Simulation summary

trinickel silicide (Ni3Si) (Pm-3m, cubic) | SG4 | bulk modulus 239 GPa
tetragonal YNbO4 (I41/a) | PBEsol | threshold energy for strong absorption (10 per micrometer) 4.269 eV | R at 589 nm 16.90 % | n(589 nm) 2.396 | absorption index k at 589 nm 0.000 | n(193 nm) 2.607 | absorption index k at 193 nm 1.002
BaAgPTe4 (I-4, tetragonal) | B3LYP | theoretical electronic band gap 1.64 eV
Ti6RuTeSe (P-62c, hexagonal) | PBEsol | density of states within about 0.4 eV of the Fermi energy 0.944 states/eV per atom | Hill-averaged shear modulus G_H 61.68 GPa | aggregate Young's modulus Y (VRH) 161.4 GPa | maximum zone-centre vibrational frequency of the computational cell 311.1 1/cm | energy per atom referenced to the P-6 atomic arrangement 19.80 meV per atom | Poisson's ratio (Hill) 0.309
CsO2Cl (Cmcm, orthorhombic), +3% (100) biaxial strain, out-of-plane dimension fixed | HSE06+BSE | binding energy of the lowest Q = 0 exciton 3.436 eV
V4AlSn (I422, tetragonal), with the lattice vectors of Ta4AlSn | r²SCAN+SOC | density of states within about 0.2 eV of the Fermi energy 0.815 states/eV per atom
MgMnCu4Zn2 (P4/mmm, tetragonal) | LDA | density of states within about 0.4 eV of the Fermi energy 0.378 states/eV per atom | maximum site-projected spin moment 3.506 μ_B
KSbI4 (C2/m, monoclinic) | HSE06+D3 | theoretical electronic band gap 2.06 eV
AuIn2SnBi (P3m1, trigonal) | HSE06 | theoretical electronic band gap 0.00 eV
zinc telluride (ZnTe) (P6422, hexagonal), (11-20) biaxial strain, ε = -1.2% | GW (G0W0@r²SCAN) | theoretical minimum direct band gap 1.399 eV [experimental value: unstrained ZnTe (F-43m): band gap = 2.39 eV (2 K)]
TaVZr2Se8 (P-1, triclinic) | r²SCAN+rVV10 | formation energy -1.21 eV atom⁻¹
NbRuCoPt (Pmmm), +3% biaxial strain in the (001) plane | WC | density of states within about 0.2 eV of the Fermi energy 0.909 states/eV per atom | Fermi velocity averaged over the Fermi surface 3.186 10⁵ m/s
Hg2Cd4S3Se3 (P3m1, trigonal), 1 GPa | SCAN0 | theoretical electronic band gap 1.77 eV
BaPt3Cu2 (P6/mmm, hexagonal) | LDA | density of states within about 0.2 eV of the Fermi energy 0.515 states/eV per atom | Hill-averaged shear modulus G_H 69.87 GPa | aggregate Young's modulus Y (VRH) 183.1 GPa | c11 253.8 GPa | c12 112.7 GPa | c13 112.7 GPa
HfRh4Ag2Si (P4/mmm, tetragonal) | optB88-vdW | formation energy -0.37 eV atom⁻¹
TlAlPo2 (I4/mcm, tetragonal) | r2SCAN | formation energy -0.37 eV atom⁻¹
Hf2VRu (P4/mmm, tetragonal) | r2SCAN (remark: not the ground state) | density of states within about 0.2 eV of the Fermi energy 0.527 states/eV per atom | Fermi velocity averaged over the Fermi surface 3.117 10⁵ m/s | spin polarization ratio near the Fermi energy -61.24 % | Hill-averaged shear modulus G_H 82.32 GPa | aggregate Young's modulus Y (VRH) 210.3 GPa | c11 299.5 GPa
Mn2IrCo2PtAl2 (Imma, orthorhombic) | r2SCAN | density of states within about 0.4 eV of the Fermi energy 0.396 states/eV per atom | spin polarization ratio near the Fermi energy 32.91 % | maximum site-projected spin moment 3.481 μ_B
Zr2CoNi (Amm2, orthorhombic) | r2SCAN | density of states within about 0.2 eV of the Fermi energy 0.823 states/eV per atom | Fermi velocity averaged over the Fermi surface 3.042 10⁵ m/s
Y3Ga7 (Cmmm, orthorhombic) | PET-MAD-S 1.6 (machine-learned potential) (remark: without LO-TO splitting) | highest Γ-point phonon frequency 202 1/cm
Sc3Pd2Ag (P4/mmm, tetragonal) | r2SCAN | bulk modulus 108 GPa
indium(II) telluride (InTe) (Fm-3m, cubic) | HSE06 | V/N 29.9 A^3/atom [experimental value: volume = 29.22 Å³/atom (diffraction)]
Nb4VC4 (I4/m, tetragonal) | MACE-MPA-0 (machine-learned potential) | wavenumber of the lowest-lying optical phonon at the Brillouin zone centre (negative if imaginary) 109.4 1/cm
UIrSi2 (Immm, orthorhombic) | PBEsol+SOC (remark: doubtful) | theoretical electronic band gap 0.00 eV
C6F8O4 (P-1, triclinic) | HSE06+D3 | V/N 12.5 A^3/atom
HfInSn (Cmcm, orthorhombic) | PBEsol | density of states within about 0.2 eV of the Fermi energy 0.481 states/eV per atom
Mg2Cd3S3Se2 (Imm2) | PBEsol0 | theoretical electronic band gap 2.90 eV
IrNiZn6 (Pmm2, orthorhombic) | MACE-MPA-0 (machine-learned potential) (remark: without LO-TO splitting) | highest Γ-point phonon frequency 213 1/cm
RuRh (P-3m1), +3% uniaxial strain along [11-20], other dimensions held | r2SCAN | mean nearest-neighbour (NN) spacing 2.648 angstrom | distance from ruthenium to the closest atom in its first coordination shell 2.626 angstrom | maximum first-shell bond length around ruthenium 2.789 angstrom
BePb3S3Se (Pmmm, orthorhombic) | HSE06 | theoretical electronic band gap 0.00 eV
GdCoPbSi2 (Aem2, orthorhombic) | HSE06 | V/N 18.7 A^3/atom
Fe4Co3NiB4 (Amm2) | rSCAN | magnetic moment 1.13 Bohr magnetons per atom